First-principles data

| Formula | Space group | Case | measured | Method | Result |
|---|---|---|---|---|---|
| CdSb-type ZnAs | - | - | volume = 19.46 Å³/atom (100 K, diffraction) | first-order quasi-harmonic phonons in HSE06 (with r2SCAN's k-mesh correction) | HSE06 volume at 300 K including vibrational effects 19.91 Å3/atom; proportion of the positive thermal expansion contribution cancelled by negative-Grüneisen phonons at 300 K in HSE06 0.00 % |
| Zr3S4 (111) | Cmmm, #65 | - | - | r²SCAN | workfunction 3.84 eV |
| La3Rh4P4 | Immm | (114) surface | - | r²SCAN | γ_surf 1.07 J m⁻² |
| PbCo2H3P3O9 | R3m, #160 | - | - | r2SCAN+U | net spin moment 0.00 μB/atom |
| NbZr4C5 | I4/mmm, #139 | - | - | r²SCAN | phonon-limited resistivity at 300 K along the most conductive direction (r2SCAN) 22.16 micro-ohm cm |
| V5P2N | Pbam, #55 | element: V | - | r2SCAN, harmonic | one-dimensional root-mean-square displacement of vanadium at 298 K from r2SCAN 0.059 Å |
| CaIrB | Cmce | - | - | r²SCAN | formation energy per atom -0.64 eV atom⁻¹ |
| Ti2MnMgO6 | R3, #146 | - | - | r2SCAN+U | volume per atom 10.6 Å3/atom |
| ThSiO4 | I41/amd, #141 | - | - | r²SCAN | G-modulus 61 GPa; Young's modulus 164 GPa |
| yttrium gallium garnet (Ga5Y3O12) | - | - | volume = 11.55 Å³/atom (diffraction) | r2SCAN, at 300 K with vibrations | V(300 K) from r2SCAN with phonon contributions 11.70 Å3/atom |
| NaLiTe | Pnma | - | - | vdW-DF-cx | net spin moment 0.00 μB/atom |
| BiRhBa | C2/m, #12 | gap: HSE06, wavelength: 193, period: 40, width: 12, height: 150 | - | Meep, on r2SCAN | WGP extinction ratio at 193 nm 30.3 dB; wire-grid transmission for the passed polarisation at 193 nm 49 % |
| Ni4BaO8 | R-3m, #166 | - | - | HSE06, on the structure from r2SCAN+U | high-frequency relative permittivity 5.71 |
| InAsSe | Pm, #6 | wavelength: 850, thickness: 600, diameter: 5, bias: 1.2, gap: HSE06, bands: hse06 | - | AMSET (on HSE06's bands) | μn (photodiode) 91.1 cm² V⁻¹ s⁻¹; mobility μp of holes in the photodiode material 28.7 cm² V⁻¹ s⁻¹ |
| InMgLi (10-11) | P63/mmc, #194 | - | - | r²SCAN | γ_surf 0.68 J m⁻² |
| Sc4ZnN3 | P63/mmc, #194 | - | - | r²SCAN | rms Fermi velocity 3.33 10⁵ m/s; intraband plasma frequency for a-axis polarisation 3.51 eV; ωp,b 3.51 eV; ωp,c 1.30 eV |
| Pr3GaGe3 | Imm2 | (114) surface | - | r²SCAN | γ_surf 0.95 J m⁻² |
| Al2Zn2O5 | R3m, #160 | temperature: 300, mass of: Al, mass: 69.7 | - | Boltzmann equation in r2SCAN, with Al's mass set to 69.7 | coherence fraction κC/(κP + κC) at 300 K from r2SCAN BTE calculations with one element's mass modified 2.60 %; Γ_4ph/Γ_total of heat-carrying phonons at 300 K (r2SCAN, BTE, mass of one element changed) 6.0 %; Λ50 at 300 K (phonon BTE, r2SCAN, mass of one element changed) 31.6 nm; κph,a (300 K, r2SCAN BTE, modified mass for one atomic species) 15.97 W/m-K; κl,b (300 K, BTE, r2SCAN, mass substitution on one element) 15.97 W/m-K; κph ∥ c (300 K, phonon BTE, DFT-r2SCAN, modified mass for one element) 11.53 W/m-K |
| Zn2Mg4Ca | P42/mnm, #136 | - | - | r²SCAN | volume per atom 22.3 Å3/atom |
| VNb2C2 | C2/m, #12 | - | - | phonons alone in r2SCAN, at 300 K | electron mean free path λ (300 K) 6.0 nm; electron-phonon resistivity ρe-ph at T = 300 K 26.31 micro-ohm cm |
| Cu2Bi3Sb3O14 | R-3m, #166 | - | - | r²SCAN | formation energy per atom -1.32 eV atom⁻¹ |
| W5Ta | Cmmm, #65 | - | - | r²SCAN | formation energy per atom -0.07 eV atom⁻¹ |
| Ta5NaK4O15 | Pmm2, #25 | - | - | r2SCANh | computed band gap including spin-orbit coupling 3.37 eV; density ρ 7.01 g/cm³; energy above the lowest-energy combination of other phases 5 meV per atom |
| Cd2TeSe | R3m | - | - | r²SCAN | density ρ 5.60 g/cm³; energy above the lowest-energy combination of other phases 20 meV per atom; atomisation energy per atom 2.38 eV atom⁻¹ |